Simulation summary

* orthorhombic magnesium metavanadate (MgV2O6) [Amm2]: PBE+U atomic volume 15.4 Å³ per atom; vs expt.: MgV2O6 (C2/m): volume 11.28 Å³/atom (diffraction)
* orthorhombic Ni2InSb [Pmn21]: PET-OMat-S (machine-learned potential) atomic volume 16.9 Å³ per atom